Computed values

Compound & Space group & Case & Method & Remark & Result & measured \\
\hline
Ga$_2$Ag$_2$CaSr & P$\bar{3}$m1 & - & rev-vdW-DF2 & - & DOS within ~0.2 eV of E$_F$ 0.653 states/eV per atom & - \\
NbZrGe$_2$Sb$_2$ & P4mm & - & DFT-PBEsol & - & DOS within ~0.2 eV of E$_F$ 0.281 states/eV per atom; G$_{VRH}$ 87.94 GPa; E$_{Hill}$ 212.7 GPa; elastic tensor component C$_{11}$ 206.0 GPa; elastic tensor component C$_{12}$ 78.89 GPa; elastic tensor component C$_{13}$ 70.86 GPa & - \\
MoWC & P$\bar{3}$m1 & - & r2SCAN+SOC & - & DOS within ~0.2 eV of E$_F$ 0.465 states/eV per atom & - \\
V$_4$Mo & I4/m & in the unit cell of MoFe$_4$ & DFT-r2SCAN & - & DOS within ~0.2 eV of E$_F$ 1.187 states/eV per atom & - \\
NiTiGe & P4/nmm & - & DFT-PBEsol & - & DOS within ~0.2 eV of E$_F$ 0.497 states/eV per atom; G$_{VRH}$ 82.58 GPa; E$_{Hill}$ 212.3 GPa; elastic tensor component C$_{11}$ 246.6 GPa; elastic tensor component C$_{12}$ 113.4 GPa; elastic tensor component C$_{13}$ 114.3 GPa & - \\
face-centered cubic Ir & - & biaxially strained by +0.8% in the (111) plane & vdW-DF2 & - & DOS within ~0.2 eV of E$_F$ 1.184 states/eV per atom; mean magnitude of the group velocity on the Fermi surface 6.482 10⁵ m/s; direction-averaged ω$_p$ 9.495 eV; unscreened plasma energy in the basal plane 9.510 eV; Drude plasma energy ħω_p along the c axis 9.465 eV; mean ρ$_0$ × λ over crystal directions 3.946 10⁻¹⁶ Ω m² & Ir (Fm-3m): product of resistivity and mean free path = 3.8 10⁻¹⁶ Ω m² (film, 295 K, by Fuchs' model, Fuchs-Sondheimer fit of resistivity against thickness) \\
PdNb$_2$Si$_2$ & Immm & - & DFT-PBEsol & - & DOS within ~0.2 eV of E$_F$ 0.337 states/eV per atom; G$_{VRH}$ 113.0 GPa; E$_{Hill}$ 287.1 GPa; Voigt-Reuss-Hill Poisson ratio ν$_{VRH}$ 0.271; longitudinal acoustic velocity (polycrystalline average) 6.825 km s⁻¹; transverse elastic wave velocity in the polycrystal 3.827 km s⁻¹ & - \\
PtTe5 & P2/m & +2.25% shear strain between [010] and [100] & DFT-HSE06 & - & DOS within ~0.2 eV of E$_F$ 0.120 states/eV per atom; ΔE vs. the undeformed cell 1.686 meV per atom; tangential stress 0.832 GPa & - \\
MnSe$_2$ & P6$_3$/mmc & - & DFT (LDA) & not the ground state; doubtful & DOS within ~0.2 eV of E$_F$ 0.902 states/eV per atom & - \\
Al$_5$MoTi$_2$ & I4/mmm & - & DFT-PBEsol & - & DOS within ~0.2 eV of E$_F$ 0.712 states/eV per atom; G$_{VRH}$ 59.61 GPa; E$_{Hill}$ 155.5 GPa; elastic tensor component C$_{11}$ 158.1 GPa; elastic tensor component C$_{12}$ 121.7 GPa; elastic tensor component C$_{13}$ 114.4 GPa & - \\
Mo1 Si4 Ti1 W2 & Pm, monoclinic & - & DFT-HSE06 & - & DOS within ~0.2 eV of E$_F$ 0.329 states/eV per atom & - \\
V$_2$WSiC$_4$ & P3m1 & - & DFT-r2SCAN & - & DOS within ~0.2 eV of E$_F$ 0.535 states/eV per atom & - \\
MgCuZn2 & Cmmm & - & DFT (LDA) & - & DOS within ~0.2 eV of E$_F$ 0.303 states/eV per atom; mean magnitude of the group velocity on the Fermi surface 11.33 10⁵ m/s & - \\
SrBa$_3$N$_4$I$_2$ & P1 & - & rev-vdW-DF2 & - & DOS within ~0.2 eV of E$_F$ 0.486 states/eV per atom & - \\
SnCu$_4$In & F$\bar{4}$3m & - & vdW-DF-cx & - & DOS within ~0.2 eV of E$_F$ 0.234 states/eV per atom & - \\
Cu$_2$AgI$_4$ & P$\bar{4}$2m & - & DFT-PBEsol & - & DOS within ~0.2 eV of E$_F$ 0.704 states/eV per atom; G$_{VRH}$ 8.40 GPa; E$_{Hill}$ 22.62 GPa; elastic tensor component C$_{11}$ 34.10 GPa; elastic tensor component C$_{12}$ 23.72 GPa; elastic tensor component C$_{13}$ 20.17 GPa & - \\
Mo$_5$Nb$_3$ & C2 & - & DFT-PBEsol & - & DOS within ~0.2 eV of E$_F$ 0.522 states/eV per atom; G$_{VRH}$ 98.99 GPa; E$_{Hill}$ 261.5 GPa; Voigt-Reuss-Hill Poisson ratio ν$_{VRH}$ 0.321; longitudinal acoustic velocity (polycrystalline average) 6.187 km s⁻¹; transverse elastic wave velocity in the polycrystal 3.178 km s⁻¹ & - \\
Cu$_2$LaMg & Fm$\bar{3}$m & biaxially strained by +1.2% in the (111) plane & DFT-PBEsol & - & DOS within ~0.2 eV of E$_F$ 0.766 states/eV per atom; mean magnitude of the group velocity on the Fermi surface 4.091 10⁵ m/s; direction-averaged in-plane stress σ$_{ip}$ (positive for tension) 0.573 GPa & - \\
B2 AlFe & - & - & DFT-PBEsol & - & DOS within ~0.2 eV of E$_F$ 1.109 states/eV per atom; mean magnitude of the group velocity on the Fermi surface 3.155 10⁵ m/s; spin polarization near E$_F$ -72.11 %; highest spin moment of any atom 0.734 Bohr magnetons & ordered moment = 0 μB (for Fe) \\
CoDySi & P4/nmm & - & DFT-HSE06 & - & DOS within ~0.2 eV of E$_F$ 0.270 states/eV per atom; spin polarization near E$_F$ 26.21 %; highest spin moment of any atom 5.116 Bohr magnetons & - \\
Co$_4$Cu$_3$Ge$_2$ & P$\bar{3}$m1 & - & DFT (LDA) & - & DOS within ~0.2 eV of E$_F$ 0.891 states/eV per atom; spin polarization near E$_F$ -46.27 %; highest spin moment of any atom 0.642 Bohr magnetons & - \\
Cu$_2$NiMn & I$\bar{4}$m2 & - & DFT (LDA) & - & DOS within ~0.2 eV of E$_F$ 0.456 states/eV per atom; mean magnitude of the group velocity on the Fermi surface 4.877 10⁵ m/s; spin polarization near E$_F$ -7.17 %; highest spin moment of any atom 3.259 Bohr magnetons & - \\
PdHf$_2$Si$_2$ & Immm & - & DFT-HSE06 & - & DOS within ~0.2 eV of E$_F$ 0.401 states/eV per atom & - \\
CuAg$_2$Mg & I4/mmm & - & r2SCAN+SOC & - & DOS within ~0.2 eV of E$_F$ 0.282 states/eV per atom; mean magnitude of the group velocity on the Fermi surface 12.63 10⁵ m/s & - \\